| crystal | symmetry | system | lab value | theory | remark | result |
|---|---|---|---|---|---|---|
| Cs6Ta5ReOCl2F32 | #1 | - | - | r²SCAN+rVV10 | - | volume 18 Å³ per atom |
| Cd2ZnSe3 | #44 | - | Cd2ZnSe3 (alloy, P63mc): band gap = 1.99 eV (295 K, photoluminescence) | r²SCAN+rVV10 | - | computed band gap 1.2 eV |
| TiW2C3 | #194 | - | - | r2SCAN | - | volume 10 Å³ per atom |
| LiTa3O8 | C2/c | - | volume = 11.41 Å³/atom (diffraction) | r2SCAN | - | volume 11 Å³ per atom |
| GdNiO3 | #62 | - | - | r²SCAN+U | - | formation energy -2.5 eV per atom |
| zircon ScVO4 | - | gap: HSE06, wavelength: 221, period: 90, width: 27, height: 134 | - | Meep, on r²SCAN+U with the gap of HSE06 | - | wire-grid extinction ratio at 221 nm 29.2 dB; wire-grid transmittance at 221 nm 43 % |
| V5W5Si6 | Cm | - | - | r2SCAN | - | net magnetic moment 0.0 μB per atom |
| Na2Ca2N | #166 | - | - | r2SCAN | - | resistivity at 300 K of a square wire 8 nm wide in r2SCAN, with any correction for spin-orbit coupling 14.9 μΩ cm; Drude lifetime of the electrons at 300 K in r2SCAN, with any correction for spin-orbit coupling 45.9 fs; phonon-limited resistivity at 77 K by Ziman's formula in r2SCAN, with any correction for spin-orbit coupling 1.06 μΩ cm; plasma energy in r2SCAN, with any correction for spin-orbit coupling 4.05 eV; rise of the phonon-limited resistivity with temperature at 300 K in r2SCAN, with any correction for spin-orbit coupling 0.368 % per K; ratio of the highest to the lowest resistivity by direction 353.86 |
| YTiRuO6 | #11 | - | - | HSE06 | - | computed band gap 2.0 eV |
| Ba6Mg12Bi11Sb | #157 | - | - | r2SCAN | - | net magnetic moment 0.0 μB per atom |
| CaOs2O6 | #136 | - | - | HSE06 | - | computed least direct gap 1.72 eV; computed band gap with spin-orbit coupling 1.35 eV |
| BaB2N2F2 | P-3 | - | - | r²SCAN+rVV10 | - | formation energy -2.6 eV per atom |
| RaTaO3 | Pm-3m | - | - | r2SCAN | - | formation energy -3.0 eV per atom |
| Cs3SrBiZrTe3 | #14 | - | - | HSE06 | - | computed least direct gap 1.94 eV |
| half-Heusler ThRhSb | - | - | - | r2SCAN | - | volume 25 Å³ per atom |
| Li2Au | #225 | - | - | PBEsol | - | shear modulus 4 GPa; Young's modulus 12 GPa |
| MoTcN | #129 | - | - | PBEsol | - | volume 11 Å³ per atom |
| ZnGa4ON4 | #160 | - | - | r2SCAN | - | net magnetic moment 0.0 μB per atom |
| V3B2 | P4/mbm | - | band gap = 0 eV (metallic, no gap) | r2SCAN | - | computed band gap 0.0 eV |
| Be2InGa3Sn2As8 | #81 | (111) slab | - | r2SCAN | may be polar | surface energy 0.9 J/m² |
| stannite Cu2ZnGeTe4 | - | temperature: 300, bands: hse06 | - | Boltzmann transport at a constant relaxation time (r²SCAN's bands fitted to HSE06's, with spin-orbit coupling) | - | Seebeck coefficient without doping at 300 K -99 μV/K |
| Ni3P2 | #12 | (001) slab, no spin | - | r2SCAN | - | surface energy 0.8 J/m² |
| Ca3Ga4Al7 | #12 | - | - | r2SCAN | - | volume 19 Å³ per atom |
| CsCuPTeSe2 | #14 | - | - | r2SCAN | - | volume 32 Å³ per atom |